BiCa8Sb3O2 (space group Amm2) by rSCAN -> hole effective mass mh* harmonically averaged over directions 0.275 m0
SiGe (space group Pm) by PBE -> a-axis length 6.524 angstrom, lattice constant b 3.950 angstrom, c 6.847 angstrom
C11b Ni2Ta (001) surface, 11.7 Å film by PBEsol -> work function Φ 5.16 eV
intermetallic CoFe (space group P-6m2) by PBEsol (remark: doubtful) -> maximum spin magnetic moment on a single atom 0.202 μ_B; vs experiment: CoFe (Pm-3m): ordered moment 2.8 μB (for Fe, ordered alloy, approximate, neutron diffraction and magnetization)
In5P3Sb2 (space group Cm) by r2SCAN -> a-axis length 7.545 angstrom, lattice constant b 4.356 angstrom, c 18.04 angstrom
LiGe2N3 (space group Cmc21), (110) surface, 9.6 Å film by HSE06+D3(BJ) -> computed direct gap Eg,dir 3.865 eV; vs experiment: bulk LiGe2N3 (Cmc21): band gap 3.9 eV (powder, diffuse reflectance)
AgInTe2 (space group R3m) by PET-MAD-S 1.6 (machine-learned potential) -> cell volume per atom 34.1 Å^3/atom; vs experiment: AgInTe2 (I-42d): volume 33.02 Å³/atom (diffraction)
wurtzite HgS, gallium incorporated on the mercury sublattice (Ga_Hg), 1 in 18 by PBE -> ΔE_sub -0.88 eV
tin lead oxide (Sn2PbO4) (space group P42/mbc) by r2SCAN -> elastic stiffness coefficient c33 128.5 GPa, elastic stiffness coefficient c44 22.36 GPa, max. Γ phonon freq. (computed cell) 548.2 cm-1, E_mix (ref. Pb3O4 and Sn3O4, both P42/mbc) 248.8 meV atom⁻¹, Poisson's ratio (Hill) 0.353
PbCl2-type SrF2 (010) surface, 7.5 Å film by HSE06@PBE -> computed direct gap Eg,dir 8.110 eV
BNbO4 (110) surface (space group I41/amd), 8.9 Å film by PBEsol -> computed energy band gap 2.56 eV
hafnium arsenide (Hf3As2) (space group C2/m) by r2SCAN -> DOS within ~0.4 eV of EF 0.532 states/eV per atom